Calculated properties

## monoclinic ordered K3Ta0.5Nb0.5O8 in C2
PBE results
shortest Ta nearest-neighbour distance: 2.024 angstrom
longest Ta bond length in the first coordination shell: 2.075 angstrom

## L12 AuAg3, keeping the MgAg3 lattice
PBE results
remark: doubtful
average band velocity magnitude at E_F: 10.37 10⁵ m/s

## MgMnTi4O8 in F-43m
PBEsol results
volumetric mass density: 4.400 g/cm³
mean NN distance: 1.978 angstrom
a: 8.443 angstrom
mean bond length between the Mn site and its 4 nearest neighbours: 1.942 angstrom

## SrHfO3 in Imma, +0.5% uniaxial strain along [100]
AM05 results
E(ε) − E(0): 0.261 meV atom⁻¹
σ_uniaxial (tensile > 0): 1.233 GPa

## orthorhombic InAl2As2Sb in Imm2
LDA results
G_VRH: 33.79 GPa
E_Hill: 85.93 GPa

## Li2BrCl in Imma
PBEsol+D3 results
remark: doubtful: it includes the strain energy of another functional's geometry
relative energy E_rel (reference: P4/mmm ordering): -2.741 meV atom⁻¹

## tetragonal Fe7CoPdNi5 in P4mm, -1.5% equibiaxial strain in (001)
vdW-DF-C09 results
net spin moment: 1.59 μ_B/atom

## tetragonal AgAuSn in I4/mmm, under uniaxial strain of -3% in the [110] direction
MACE-MPA-0 (machine-learned potential) results
cell volume per atom: 21.0 Å³/atom

## HfMo2Cr in P2/m
PBE results
DOS within ~0.2 eV of E_F: 0.899 states/eV per atom
average band velocity magnitude at E_F: 4.217 10⁵ m/s

## W2Ni3Co3 in Amm2, on the lattice of W2Rh3Co3
PBEsol results
DOS within ~0.2 eV of E_F: 0.897 states/eV per atom
spin polarisation near the Fermi level: 4.95 %
highest spin moment of any atom: 0.189 Bohr magnetons

## tetragonal PdNiGeSi in P4mm, -0.8% equibiaxial strain in (100)
PBE results
DOS within ~0.2 eV of E_F: 0.309 states/eV per atom
E(ε) − E(0): 0.241 meV atom⁻¹
direction-averaged in-plane stress σ_ip (positive for tension): -0.718 GPa

## trigonal Ge5Si7 in P3m1, -1.5% equibiaxial strain in (10-10)
PET-OMat-S (machine-learned potential) results
E(ε) − E(0): 5.356 meV atom⁻¹
direction-averaged in-plane stress σ_ip (positive for tension): -2.662 GPa

## monoclinic ZrTa2Nb3N6 in C2/m
PBE results
remark: doubtful: the cell's symmetry or starting geometry may have kept it from a lower structure
shortest Ta nearest-neighbour distance: 2.190 angstrom
longest Ta bond length in the first coordination shell: 2.244 angstrom

## hexagonal barium zirconium sulfide in P63/mmc
PBE results
cell volume per atom: 26.0 Å³/atom

## orthorhombic Ge3Si11 in Imm2, under uniaxial strain of +3% in the [100] direction
r²SCAN results
cell volume per atom: 21.0 Å³/atom

## orthorhombic chromium sulfide bromide in Pmmn, pressurized to 2 GPa
HSEsol results
calculated bandgap energy: 1.60 eV
measured: CrSBr (Pmmn) at ambient pressure: optical gap 1.34 eV (295 K, exciton resonance from polarised reflectance)

## monoclinic ordered In0.8Al0.2P in Cm
PBEsol results
a: 13.58 angstrom
b lattice parameter: 4.098 angstrom
lattice parameter c: 10.03 angstrom
volumetric mass density: 4.383 g/cm³
mean NN distance: 2.472 angstrom
β angle of the conventional unit cell: 119.5 °

## tetragonal Mn2HgTe3 in I-4m2, alternating spin-up and spin-down (110) planes
PBE results
cell volume per atom: 33.3 Å³/atom

## Pb2Ge2SSe7 in Cm
rev-vdW-DF2 results
cell volume per atom: 24.8 Å³/atom

## monoclinic RbAu3S2 in C2/m, under uniaxial strain of -2.25% in the [010] direction
r²SCAN results
a: 19.86 angstrom
b lattice parameter: 4.327 angstrom
lattice parameter c: 8.465 angstrom
volumetric mass density: 7.421 g/cm³
mean NN distance: 2.476 angstrom
shortest S nearest-neighbour distance: 2.297 angstrom

## monoclinic ordered InGa0.5Al0.5O3 in Cm, -3% biaxial strain parallel to (001), zero out-of-plane strain
HSE06@PBE results
calculated minimum vertical band gap: 3.675 eV

## tetragonal GeIn2S2Te2 in I-4m2
r²SCAN results
volumetric mass density: 5.540 g/cm³
mean NN distance: 2.769 angstrom
a: 5.674 angstrom
lattice parameter c: 11.57 angstrom
mean bond length between the In site and its 6 nearest neighbours: 2.820 angstrom

## WSiGe2 in P-4m2
r²SCAN results
cell volume per atom: 22.4 Å³/atom

## monoclinic lanthanum niobate in P21/c
PBE results
volumetric mass density: 5.683 g/cm³
mean NN distance: 2.041 angstrom
a: 5.911 angstrom
b lattice parameter: 5.221 angstrom
lattice parameter c: 5.843 angstrom
β angle of the conventional unit cell: 106.6 °
measured: LaNbO4 (monoclinic, C2/c): density 5.906 g/cm³ (powder, X-ray density, XRD unit cell)